With HSE03, we obtain for a neutral vacant Ta site (VTa) (site 2 of 4) in cubic Ru1 Ta15 in Pm-3m, cubic (32-atom cell) a density of states within about 0.4 eV of the Fermi level of 0.983 states/eV per atom. Calculations on a film with its surfaces parallel to the (110) planes of Nb1 Ti1 (about 10 Å thick, with Ta for the outermost Nb) with PBEsol yield a work function of 4.91 eV. With r²SCAN, we obtain for Sr2CdTeO6 in C2/m (remark: doubtful) a hole mass (harmonic mean over directions) of 2.253 m_e. Calculations on rhombohedral As6 Co6 Mn2 Ti1 in R-3, rhombohedral with SevenNet-l3i5 (machine-learned potential) yield a transverse speed of sound in a polycrystal of 1.648 km/s and an elastic Debye temperature of 226.5 K. In the lab, CoCl2 (R-3m) shows a band gap of 3.9 eV (film, 1 layer, scanning tunnelling spectroscopy at low temperature). Calculations on an atomically thin sheet of CdCl2-type CoCl2 in R-3m, rhombohedral (3 layers) with HSE06 yield a theoretical band gap of 4.10 eV. Calculations on a neutral Li antisite on the Os site (LiOs) in cubic Ba2 Li1 O6 Os1 in Fm-3m, cubic (40-atom cell, from the pure elements) with r²SCAN (remark: doubtful: two programs disagree under PBEsol) yield a formation energy of 7.60 eV. Calculations on an In-for-Ga substitution (InGa) in trigonal Ga1 La1 Pd1 in P31m, trigonal (1 in 9) with PET-OMAD-S (machine-learned potential) yield a substitution energy of 0.18 eV. Calculations on a neutral vacant Ni site (VNi) (site 5 of 5) in tetragonal Cr1 Cu1 Ni14 in P4/mmm, tetragonal (32-atom cell, from the pure elements) with r²SCAN+rVV10 yield a formation energy of 1.73 eV. Calculations on a P-for-Se substitution (PSe) (next to 4 Zn) in trigonal Hg1 Se2 Te2 Zn3 in P3m1, trigonal (1 in 8) with HSE06 (remark: doubtful: it includes the strain energy of another functional's geometry) yield a substitution energy of 1.69 eV. Calculations on monoclinic In1 Sb3 Se6(0 1 0) in P2_1/m, monoclinic (4.1 Å film) with HSEsol yield a theoretical band gap of 1.87 eV. With MS1, we obtain for rhombohedral Fe3 Ni5 in R3m, rhombohedral a density of states within about 0.4 eV of the Fermi level of 0.792 states/eV per atom, a spin polarisation near the Fermi level of -58.13 % and a largest spin moment on one atom of 2.684 μB. Calculations on orthorhombic Mo4 Nb1 Ti1 in Cmmm, orthorhombic with PET-OMat-S (machine-learned potential) (remark: without LO-TO splitting) yield a highest zone-center phonon frequency of 254 cm-1. Calculations on L12 VCo3 with MVS yield a density of states within about 0.4 eV of the Fermi level of 1.067 states/eV per atom. With HSE06, we obtain for tetragonal Mg3 Se4 Sn1 in I-42m, tetragonal a theoretical widest gap near the Fermi level of 1.710 eV and a theoretical gap between filled and empty levels of 1.710 eV. With BEEF-vdW, we obtain for tetragonal In5 Mg4 Zn1(1 1 0) in P4/mmm, tetragonal (4.5 Å film) a work function of 4.09 eV. With HSE03, we obtain for Pb substituting for Al in Ti3Al in I4/mmm (1 in 9) a density of states within about 0.4 eV of the Fermi level of 0.761 states/eV per atom.